Simulation summary

crystal & space group & case & method & remark & result & lab value \\
\hline
ZrI$_{3}$ & R32, #155 & - & r2SCAN+D4 & - & volume 37.8 Å^3/atom & ZrI3 (P63/mcm): volume 37.78 Å³/atom (diffraction) \\
Ta$_{2}$Ba$_{4}$O$_{9}$ & P6$_{3}$/mmc, #194 & - & r2SCAN & - & formation enthalpy -3.21 eV/atom & - \\
ZrTeI & F-43m & - & r2SCAN+rVV10 & - & volume 32.4 Å^3/atom & - \\
Co2O(SO4) & C2/m & - & r2SCAN & - & formation enthalpy -1.27 eV/atom & - \\
MnFeF4 & I41md & - & r2SCAN+U & - & magnetic moment per atom 0.00 μB per atom & - \\
Cs2LiOsO6 & Cm & - & r2SCAN & - & maximum on-site magnetic moment 0.77 μB; magnetization 0.00 T; ferromagnetic stabilization energy relative to the lowest competing magnetic order 0.0 meV per magnetic atom & - \\
Co$_{2}$FeV & P4/mmm, #123 & - & r2SCAN & - & maximum on-site magnetic moment 3.09 μB; magnetization 1.70 T; absolute DOS spin polarization at E$_{F}$ 65 %; ferromagnetic stabilization energy relative to the lowest competing magnetic order 42 meV per magnetic atom & - \\
TiHgCs$_{2}$F$_{6}$ & Fm$\bar{3}$m, #225 & element: Ti & PBEsol, harmonic & - & minimum PBEsol ω$_{opt}$ at Γ (< 0 if imaginary) -74 cm⁻¹; highest zone-centre vibrational frequency in PBEsol neglecting LO–TO splitting 588 cm⁻¹; lowest cell-doubling zone-boundary phonon frequency from PBEsol (imaginary frequencies given as negative) -73 cm⁻¹; largest imaginary phonon frequency from PBEsol (shown as negative, 0 if none) -74 cm⁻¹; maximum phonon frequency (PBEsol) 624 cm⁻¹ & - \\
Th$_{3}$ON$_{2}$Te$_{3}$ & I4/mmm, #139 & - & r2SCAN+rVV10 & - & volume 23.0 Å^3/atom & - \\
ZnPdFe$_{2}$Mn$_{2}$ & P4/nmm, #129 & - & r2SCAN & - & magnetic moment per atom 0.00 μB per atom & - \\
MnThPN & P4/nmm, #129 & - & r2SCAN & - & maximum on-site magnetic moment 3.70 μB; magnetization 0.00 T; ferromagnetic stabilization energy relative to the lowest competing magnetic order -509 meV per magnetic atom & - \\
Ge$_{2}$W$_{5}$As$_{4}$Te$_{8}$ & P3m1, #156 & - & a learned potential, which relaxed it where DFT didn't & - & MLIP-relaxed volume 23.85 Å^3/atom; MLFF formation energy at the MLFF-optimized geometry -0.068 eV/atom; energy above the convex hull after relaxation with a machine-learned potential alone 55 meV atom⁻¹ & - \\
In$_{2}$Eu$_{3}$P$_{4}$ & Pnnm, #58 & - & r2SCAN+rVV10 & - & volume 24.8 Å^3/atom & volume 25.59 Å³/atom (90 K, diffraction) \\
PtCs$_{2}$Te$_{2}$ & Immm, #71 & - & r2SCAN+rVV10 & - & formation enthalpy -0.98 eV/atom & - \\
LiOH & P4/nmm, #129 & - & optB86b-vdW & - & magnetic moment per atom 0.00 μB per atom & - \\
Ta$_{2}$CoO$_{6}$ & Fddd, #70 & - & r2SCAN+U & - & crystal density 7.56 g/cm³; formation energy ΔE$_{cp}$ relative to the most competing phases 35 meV atom⁻¹ & - \\
CaSc2ZrN4 & I4/mmm & - & HSE06 & - & calculated electronic band gap 0.85 eV & - \\
HfRaF$_{6}$ & R$\bar{3}$, #148 & - & GW (G₀W₀@r2SCAN) & - & calculated electronic band gap 11.74 eV & - \\
MgCu$_{2}$S$_{2}$ & P4$_{2}$/nmc, #137 & - & HSEsol & - & magnetic moment per atom 0.00 μB per atom & - \\
MgMn2NiP2 & P-4m2 & - & r2SCAN & - & volume 15.2 Å^3/atom & - \\
BeVB$_{2}$ & Cmcm, #63 & - & r2SCAN & - & formation enthalpy -0.54 eV/atom & - \\
NbTaK$_{2}$O$_{6}$ & R3m, #160 & - & the Bethe-Salpeter equation (on r2SCAN's bands) & - & BSE binding energy of the lowest singlet exciton 0.465 eV; energy of the first non-dark singlet exciton relative to the lowest singlet 55 meV; ΔE$_{ST}$ 81.2 meV & - \\
LiNaTe & Pnma, #62 & - & r2SCAN & - & electronic part of the relative permittivity at the r²SCAN level 4.82 & - \\
Os$_{2}$LaSi$_{2}$B & P4/mmm, #123 & - & r2SCAN & - & crystal density 10.31 g/cm³; formation energy ΔE$_{cp}$ relative to the most competing phases 131 meV atom⁻¹; energy of cohesion 6.51 eV/atom; DOS(E$_{F}$) 0.38 per eV per atom & - \\
WVCr$_{2}$O$_{8}$ & C2/m, #12 & transition: Curie & r2SCAN+U fit to orders & - & spin-wave stiffness D from energy mapping 40 meV Å² & - \\
Hg$_{3}$O$_{2}$Cl & P$\bar{1}$, #2 & - & r2SCAN+D4 & - & crystal density 8.67 g/cm³ & - \\
scheelite EuAsO$_{4}$ & - & - & r2SCAN & - & volume 12.2 Å^3/atom & EuAsO4 (I41/amd): volume 13.62 Å³/atom (295 K, diffraction) \\
CsCoO2 & Fdd2 & - & HSE06 & - & formation enthalpy -1.38 eV/atom & - \\
AgCs$_{3}$Te & Cmc2$_{1}$, #36 & - & PBE & - & calculated electronic band gap 1.33 eV & - \\
CoSr$_{2}$O$_{4}$ & Ama2, #40 & - & r2SCAN & - & formation enthalpy -2.27 eV/atom & - \\
AcLiSiO$_{4}$ & I$\bar{4}$, #82 & - & HSE06 & - & calculated electronic band gap 6.65 eV & - \\
NiLaCaO$_{4}$ & I4mm, #107 & - & r2SCAN+rVV10 & the magnetic order is undecided & magnetic moment per atom 0.14 μB per atom & - \\